Computed values

Ba2ZnWO6 (Fm-3m, #225) was studied in vdW-DF2, where its volume equals 14.6 Å³ per atom. As measured, it has a volume of 13.37 Å³/atom (diffraction).
AgNbO3 (Pbcm, #57) was studied in rev-vdW-DF2, where its volume equals 12.3 Å³ per atom. As measured, it has a volume of 12.15 Å³/atom (292 K, diffraction).
Ba6Ge25 clathrate was studied in DFT (LDA), where its volume equals 23.8 Å³ per atom.
Within r2SCANh, CuHg(SeO3)2 (P21/c, #14) is found to have a volume of 14.7 Å³ per atom. As measured, it has a volume of 14.51 Å³/atom (293 K, diffraction).
Sn4As3 (R-3m, #166) was studied in OFR2, where its volume equals 24.6 Å³ per atom. Experimentally, it has a volume of 24.76 Å³/atom (diffraction).
Within optB88-vdW, CoP2 (P21/c) is found to have a volume of 13.3 Å³ per atom.
Within vdW-DF2, delta-TaN (Fm-3m) is found to have a volume of 11.5 Å³ per atom. Measurements on TaN (P6/mmm) find a volume of 11.31 Å³/atom (diffraction).
chalcopyrite CuInSe2 was studied in revTPSS, where its volume equals 24.5 Å³ per atom. In the lab, CuInSe2 (I-42d) shows a volume of 24.29 Å³/atom (diffraction).
rocksalt VO was studied in rVV10, where its volume equals 9.8 Å³ per atom. When it is measured, the volume is 8.74 Å³/atom (diffraction).
Cu2ZnSnS4 (I-4) was studied in DFT-PBEsol, where its volume equals 19.4 Å³ per atom. In the lab, Cu2ZnSnS4 (I-4) shows a volume of 20.02 Å³/atom (293 K, diffraction).
Within OFR2, fluorite-type TiH2 is found to have a volume of 7.0 Å³ per atom. In experiments on it, the volume is 7.42 Å³/atom (diffraction).
Within BEEF-vdW, monoclinic LaVO4 is found to have a volume of 14.4 Å³ per atom. Measurements on it find a volume of 13.91 Å³/atom (diffraction).
Within DFT-PBE, ZrO2 (P42/nmc, #137) is found to have a volume of 11.5 Å³ per atom. Experimentally, it has a volume of 11.13 Å³/atom (diffraction).
hcp Y (P63/mmc) was studied in rev-vdW-DF2, where its volume equals 31.9 Å³ per atom. Measurements on it find a volume of 33.18 Å³/atom (diffraction).
PtSe2 (P-3m1, #164) was studied in revTPSS, where its volume equals 21.4 Å³ per atom. Measurements on PtSe2 (P-3m1) find a volume of 20.18 Å³/atom (diffraction).
marcasite-type OsP2 (Pnnm, #58) was studied in BLYP, where its volume equals 15.8 Å³ per atom. Experiment gives OsP2 (Pnnm) a volume of 14.64 Å³/atom (diffraction).